{"formula": "MnP-type FeP", "case": "biaxially strained by +3% in the (010) plane, cell otherwise fixed", "xc": "WC", "total magnetic moment per atom [μB per atom]": 0.00}
{"formula": "MnFe5Co", "sg": "#8", "case": "+1.5% (100) biaxial strain", "xc": "DFT (PBEsol)", "total magnetic moment per atom [μB per atom]": 2.16}
{"formula": "CdSnS2", "sg": "#187", "xc": "DFT (LDA)", "formation energy from the elements [eV per atom]": -0.28}
{"formula": "Ta4Nb2N3", "sg": "#8", "case": "+2% (001) biaxial strain", "xc": "DFT (r2SCAN)", "first-shell Ta bond distance (max.) [Å]": 2.180, "strain perpendicular to the (001) plane [%]": -1.587}
{"formula": "Cs4P3Cl3", "sg": "#8", "xc": "DFT (PBEsol)", "remark": "doubtful", "direction-averaged hole mass mh (harmonic mean) [m_0]": 6.233}
{"formula": "BC8 Si", "xc": "PET-OMAD-S (machine-learned potential)", "atomic volume [Å^3/atom]": 18.0, "experiment": "volume = 18.26 Å³/atom (diffraction)"}
{"formula": "wurtzite AlN", "xc": "DFT (PBEsol)", "lowest optical phonon frequency at Γ (imaginary shown as negative) [cm^-1]": 235.5, "mean electronic dielectric constant ε∞": 4.563, "polarization-averaged long-wavelength refractive index": 2.136, "birefringence Δn (ne − no)": 0.054, "experiment": "electronic permittivity = 4.6, refractive index = 2.15 (wurtzite, 300 K, infrared)"}
{"formula": "Mn2As", "sg": "#129", "xc": "DFT (r2SCAN)", "crystallographic density Dx [g cm⁻³]": 6.518, "mean NN distance [Å]": 2.584, "lattice parameter along the a axis [Å]": 3.797, "unit-cell edge length c [Å]": 6.530, "average distance from the Mn site to its first coordination shell [Å]": 2.744, "experiment": "a = 3.78 Å (tetragonal, powder, 298 K, x-ray diffraction)"}
{"formula": "PbCdS2O6", "sg": "#6", "case": "+3% strain applied along the [001] axis", "xc": "DFT (PBE)", "calculated E_gap [eV]": 2.71}
{"formula": "La3YO6", "sg": "#6", "case": "-1% (001) biaxial strain", "xc": "DFT (PBEsol)", "atomic volume [Å^3/atom]": 15.2}
{"formula": "Ti2CN", "sg": "#166", "case": "+1.5% (0001) biaxial strain", "xc": "PET-OMat-S (machine-learned potential)", "atomic volume [Å^3/atom]": 10.1}
{"formula": "CoAgAl2", "sg": "P4/mmm", "case": "-3.6% biaxial strain in the (001) plane, other dimensions held", "xc": "DFT (r2SCAN)", "total magnetic moment per atom [μB per atom]": 0.14}
{"formula": "InGaAlP3", "sg": "#156", "xc": "HSE06@PBE", "calculated E_gap [eV]": 1.96}
{"formula": "GeSiCSn", "sg": "#156", "xc": "rev-vdW-DF2", "atomic volume [Å^3/atom]": 18.5}
{"formula": "MnS2", "sg": "#166", "xc": "rev-vdW-DF2", "crystallographic density Dx [g cm⁻³]": 3.715, "mean NN distance [Å]": 2.320, "lattice parameter along the a axis [Å]": 3.271, "unit-cell edge length c [Å]": 17.23, "mean distance between the manganese site and the 6 closest atoms [Å]": 2.320, "experiment": "MnS2 (hauerite, Pa-3): density = 3.481 g/cm³ (301 K, X-ray cell volume)"}
{"formula": "Ge2Bi2Te5", "sg": "#8", "case": "-2% (010) biaxial strain", "xc": "DFT (PBEsol)", "E_strain [meV per atom]": 7.312, "⟨σ∥⟩ (tension positive) [GPa]": -1.935}
{"formula": "ordered W0.5Mo0.5N", "sg": "#156", "xc": "DFT (r2SCAN)", "DOS near EF (about ±0.2 eV) [states/eV per atom]": 0.644, "mean magnitude of the group velocity on the Fermi surface [10⁵ m/s]": 3.654}
{"formula": "defect chalcopyrite CdIn2Se4", "sg": "#82", "xc": "PBE+D3(BJ)", "atomic volume [Å^3/atom]": 28.6}
{"formula": "Y2GaScN4", "sg": "#156", "case": "P = 3 GPa", "xc": "DFT (PBE)", "calculated smallest direct gap [eV]": 1.019}
{"formula": "AgCu2In", "sg": "F-43m", "case": "at 4 GPa", "xc": "WC", "atomic volume [Å^3/atom]": 14.9}
{"formula": "zinc-blende BP", "sg": "#216", "case": "-1.5% strain applied along the [111] axis", "xc": "DFT (r2SCAN)", "calculated E_gap [eV]": 1.28, "experiment": "unstrained BP (F-43m): band gap = 2.1 eV"}
{"formula": "ScInN2", "sg": "R-3m", "case": "-0.75% biaxial strain in the (0001) plane", "xc": "AM05", "atomic volume [Å^3/atom]": 11.9}
{"formula": "γ′-Fe4C", "sg": "Pm-3m", "case": "+2.4% uniaxial strain along [110]", "xc": "DFT (LDA)", "DOS near EF (about ±0.2 eV) [states/eV per atom]": 1.078, "spin polarization P close to the Fermi level [%]": -63.61, "largest on-site spin moment [μB]": 2.892}
{"formula": "TiGeSiO6", "sg": "#3", "case": "-1% strain applied along the [010] axis", "xc": "DFT (r2SCAN)", "atomic volume [Å^3/atom]": 16.6}